tetragonal CoRuSc$_{6}$(100) surface (I4/mmm, no. 139), d$_{slab}$ = 8.9 Å by DFT (r2SCAN) (remark: doubtful) => surface formation energy 1.4 J m⁻²
orthorhombic Ni$_{8}$Fe$_{3}$Co (Fmmm, no. 69) by DFT (r2SCAN) => average volume per atom 11 Å3/atom
AlCu$_{2}$Ba, (11$\bar{2}$0) slab, ~13 Å thick, indexed on the ordered crystal's axes, outermost Ba replaced by Ca by WC (remark: doubtful) => density of states N(E) averaged over approximately E$_{F}$ ± 0.2 eV 0.716 states/eV per atom
WCo2Pt (I-4m2), (100) surface, 5.5 Å film by DFT (LDA) => net magnetization 0.4 μB per atom
AgMnO2 (C2/m) by PBEsol+DMFT (remark: not the ground state) => theoretical energy gap 1.7 eV; vs measured: band gap = 1.43 eV (powder, indirect optical transition)
InNiPdY, (110) slab, thickness ~9 Å, Tl replacing the outermost In atoms by DFT (r2SCAN) => density of states N(E) averaged over approximately E$_{F}$ ± 0.2 eV 0.553 states/eV per atom
rhombohedral Ni$_{6}$Ca$_{2}$GeC (R$\bar{3}$m, no. 166) by DFT (r2SCAN) => density of states N(E) averaged over approximately E$_{F}$ ± 0.4 eV 0.483 states/eV per atom
rhombohedral CuAu$_{3}$(11$\bar{2}$0) surface (R$\bar{3}$m, no. 166), d$_{slab}$ = 5.7 Å by EAM (force field) => surface formation energy 1.2 J m⁻²
spinel Ni$_{2}$GeO$_{4}$, Bi replacing Ni (BiNi), substitution level 1/8 by r²SCAN+rVV10 => theoretical widest DOS gap near the Fermi level E$_{F}$ 1.754 eV, theoretical occupied-unoccupied gap 0.000 eV
Ta12Ir3Rh (Fm-3) by OFR2 => density of states N(E) averaged over approximately E$_{F}$ ± 0.4 eV 0.564 states/eV per atom
rhombohedral MoNbTi$_{6}$C$_{4}$ (R3m, no. 160), neutral Ti vacancy defect (VTi) (site 2 of 2), supercell of 24 atoms by DFT (PBEsol) => density of states N(E) averaged over approximately E$_{F}$ ± 0.4 eV 0.654 states/eV per atom
Pb3S2Se (Immm), (100) surface, 8.4 Å film by HSEsol+SOC => theoretical direct gap E$_{g}$,dir 1.435 eV
tetragonal Al$_{3}$NiPtRu(110) surface (P4mm, no. 99), d$_{slab}$ = 6.4 Å by DFT (r2SCAN) => theoretical energy gap 0.0 eV
monoclinic Mg$_{3}$SeS$_{2}$ (Pm, no. 6) by AM05 (remark: doubtful: it includes the strain energy of another functional's geometry) => mixing energy relative to MgSe and MgS in the R3m structure 8.005 meV per atom
MoWSSe$_{3}$, freestanding sheet by MS0 (remark: doubtful) => E$_{vac}$ − E$_{VBM}$ 5.7 eV
tetragonal PbZnSe$_{2}$ (P4/mmm, no. 123) by optB88-vdW (remark: doubtful) => real refractive index (589 nm) 3.041
Lu5Rh3 (P63/mcm) by HSEsol => density of states N(E) averaged over approximately E$_{F}$ ± 0.4 eV 0.546 states/eV per atom
orthorhombic Co$_{2}$FeB(010) surface (Pnma, no. 62), d$_{slab}$ = 9.8 Å by hybrid DFT (HSE06) => density of states N(E) averaged over approximately E$_{F}$ ± 0.2 eV 0.189 states/eV per atom, spin polarization near E$_{F}$ 17.51 %, maximum local spin moment 3.105 μB
Cs2AgCuO4 (Amm2), (010) surface, 7.8 Å film by hybrid DFT (HSE06) => theoretical direct gap E$_{g}$,dir 2.832 eV
tetragonal ZrS (P4/nmm, no. 129), Hf replacing Zr (HfZr), substitution level 1/16 by HISS => density of states N(E) averaged over approximately E$_{F}$ ± 0.4 eV 0.457 states/eV per atom
orthorhombic Sc$_{2}$Te$_{3}$(010) surface (Immm, no. 71), d$_{slab}$ = 17.3 Å by hybrid DFT (HSE06) => E$_{vac}$ − E$_{VBM}$ 5.3 eV
rhombohedral Y$_{8}$C$_{3}$NS$_{4}$ (R$\bar{3}$m, no. 166), neutral Y interstitial ($\mathrm{Y_{i}}$), supercell of 32 atoms by DFT (r2SCAN) => displacement d$_{max}$ of the most displaced host atom 0.403 Å
Ba5InSi2 (I4/mcm) by r²SCAN+rVV10 => density of states N(E) averaged over approximately E$_{F}$ ± 0.4 eV 0.807 states/eV per atom
monoclinic WK$_{2}$O$_{3}$S (C2/m, no. 12), neutral O vacancy defect (VO) (2-fold site), supercell of 28 atoms by HLE17 (remark: doubtful) => theoretical widest DOS gap near the Fermi level E$_{F}$ 1.756 eV